DFT results

SnS (Pnma), (010) surface, film 8.1 angstroms in thickness
functional: rVV10
ionization potential: 5.25 eV
experiment: SnS (Pnma): ionisation energy 4.71 eV (single crystal, 300 K, XPS)

hexagonal close-packed Ru, (10-10) surface, film 14.1 angstroms in thickness
functional: PW91
work function: 4.94 eV
experiment: work function 4.6 eV (single crystal, (10-10) face, recommended from several methods)

alpha-GeSe (Pnma), sheet, 1 layer
functional: LDA
calculated band gap: 0.85 eV
experiment: GeSe (Pnma): band gap 1.26 eV (nanostructure, 4 layers, diffuse reflectance)

Si3Ge3N8 (C2)
functional: PET-OMat-S+D3(BJ) (machine-learned potential)
volume: 10.5 Å³/atom